First-principles data

fcc Pd, substitutional Hf dopant, 1 in 27; r2SCAN; a: 3.919 angstrom; ⟨d⟩ from the doped site to its 12 NNs: 2.758 angstrom; change in cell volume per atom: 0.971 %
Fe2B2O5 in P-1; PBEsol; a: 3.062 angstrom; unit cell dimension b: 6.475 angstrom; unit-cell edge length c: 8.825 angstrom; vs measured: a = 3.239, b = 6.168, c = 9.387 Å (single crystal, single-crystal X-ray diffraction, on the paper's own axes)
In4CdGa11Se12S4 in R3m; r2SCAN+D3(BJ); a: 7.623 angstrom; unit-cell edge length c: 47.79 angstrom
Ba2InGa3Ge4 in P-4m2; r2SCAN; a: 4.876 angstrom; unit-cell edge length c: 10.11 angstrom
In6AsSb5 in P1, Pb-for-In substitution (site 3 of 6), 1 in 18; r2SCAN; a: 4.613 angstrom; unit cell dimension b: 9.190 angstrom; unit-cell edge length c: 10.29 angstrom; ⟨d⟩ from the doped site to its 4 NNs: 2.934 angstrom; change in cell volume per atom: 1.063 %
LaFe in R-3m; PBEsol; a: 3.941 angstrom; unit-cell edge length c: 21.20 angstrom
Ba2ScTiO6 in Fm-3m; r2SCAN; a: 8.170 angstrom; calculated density: 5.645 g/cm³; mean distance to the closest neighbouring atom: 2.170 angstrom; average bond length from Ba to its 12 closest atoms: 2.889 angstrom
Ca2Pd4Ga3Sn in P-4m2; r2SCAN; a: 4.385 angstrom; unit-cell edge length c: 10.24 angstrom